Computed values

Rb2AgAlCl6 [Fm-3m] / SevenNet-l3i5 (machine-learned potential) / mean atomic volume 27 Å3/atom
Ti2Pt2TlSb [I-42d] / r²SCAN (remark: doubtful) / average electron effective mass 1.20 m₀
chlorofluoromethane (CH2ClF) [P21] / HSE06+D3 / lowest optical phonon frequency at Γ (imaginary shown as negative) 41.77 1/cm
TaCuAl2 [P4/mmm] / LAK / mean atomic volume 15 Å3/atom
I4Li3Tl [Cmmm] / GGA-PBEsol / average electron effective mass 0.32 m₀
In2NiSc3 [P4/mmm] / PET-OMat-S (machine-learned potential) / ΔHf -0.5 eV per atom
As2RhRuSr [I-4m2] / optB88-vdW / lowest optical phonon frequency at Γ (imaginary shown as negative) 92.67 1/cm
RbLiSnCl6 [P312], +0.8% biaxial strain in the (0001) plane / r²SCAN / lowest optical phonon frequency at Γ (imaginary shown as negative) 47.62 1/cm
Hf3NbCN3 [Pm-3m] / GGA-PBEsol / ΔHf -1.6 eV per atom
vanadium ditelluride (VTe2) [P-3m1], shear strain of +3.6% between the [1-100] and [0001] directions / r2SCAN+D3(BJ) (remark: doubtful: the cells may be in different spin or electronic states, so their differences needn't come from the stated change) / net magnetic moment μ 0.4 μB per atom
B2Mn3Pd [Fmm2] / GGA-PBEsol (remark: without LO-TO splitting) / highest optical phonon frequency at Γ 554 1/cm
magnesium tin nitride (MgSnN2) [I-42d], under uniaxial strain of +2% in the [100] direction / PBEsol on HSE06 bands + spin-orbit coupling (remark: doubtful) / μp at 300 K (isotropic average) 37.85 cm²/Vs / hole mobility along the stress direction at 300 K 32.31 cm²/Vs / average μh normal to the stress axis at 300 K 40.62 cm²/Vs
Au3Br6CsRb2 [C2/m], in the unit cell of CsK2Au3Br6 / GGA-PBEsol / mean electronic dielectric constant ε∞ 2.552 / orientationally averaged refractive index in the long-wavelength limit 1.598
ordered Na2ZrSe1.5S1.5 [Cm] / r²SCAN / computed band gap Eg 1.4 eV
Cu5Rh [Cmmm], shear strain of +3.6% between the [100] and [001] directions / r2SCAN+SOC / D(E) averaged from about 0.2 eV below to about 0.2 eV above EF 0.439 states/eV per atom / total energy per atom referenced to zero strain 4.295 meV per atom / shear stress component 3.125 GPa
orthorhombic platinum silicide [Pnma] / HSE / ΔHf -0.8 eV per atom; vs experiment: formation enthalpy -120 kJ/mol, or -0.62 eV/atom (298.15 K)
Br2CdClRb [P21/m] / GGA-PBEsol (remark: without LO-TO splitting) / highest optical phonon frequency at Γ 252 1/cm
2H delafossite silver aluminate, shear strain of +1.12% between the [11-20] and [0001] directions / r²SCAN / total energy per atom referenced to zero strain 0.098 meV per atom / shear stress component 0.203 GPa
LiZrPdAl [F-43m] / RPA@r2SCAN / ΔHf -0.7 eV per atom
Nb2MoCN2 [Amm2] / HSE / D(E) averaged from about 0.4 eV below to about 0.4 eV above EF 0.123 states/eV per atom
Ga2AlN2P [P3m1] / OFR2 / D(E) averaged from about 0.2 eV below to about 0.2 eV above EF 0.073 states/eV per atom
Mg2ScNi3 [P4/mmm] / MACE-MPA-0 (machine-learned potential) (remark: without LO-TO splitting) / highest optical phonon frequency at Γ 293 1/cm
Na3GaP2O8 [C2/m] / HSE / computed band gap Eg 6.1 eV
TaWSSe3 [P3m1] / v2-sregTM / computed band gap Eg 0.0 eV
NiSi [P63/mmc] / GGA-PBEsol / mean atomic volume 12 Å3/atom; vs experiment: NiSi (Pnma): volume 12.10 Å³/atom (diffraction)
AgNaS [P4/nmm] / r2SCAN+D3(BJ) (remark: doubtful: it includes the strain energy of another functional's geometry) / ΔHf -0.8 eV per atom
MgOSr3 [Pm-3m] / r²SCAN / D(E) averaged from about 0.2 eV below to about 0.2 eV above EF 0.700 states/eV per atom / direction-averaged ωp 3.112 eV / mean ρ0 × λ over crystal directions 21.44 10⁻¹⁶ Ω m²
AlO4ScZn [R3m] / GGA-PBEsol (remark: doubtful) / reciprocal of the direction-averaged inverse hole effective mass 1.753 m₀
AgGaO5S [C2/c] / r²SCAN / ΔHf -1.4 eV per atom
Cu2In2S2Se3Zn [Cm] / r²SCAN / ΔHf -0.6 eV per atom
InO8Sc3Sr2 [Cm] / r²SCAN / lowest optical phonon frequency at Γ (imaginary shown as negative) 82.76 1/cm
Cd6MgTe7 [R3m] / r²SCAN / mean atomic volume 35 Å3/atom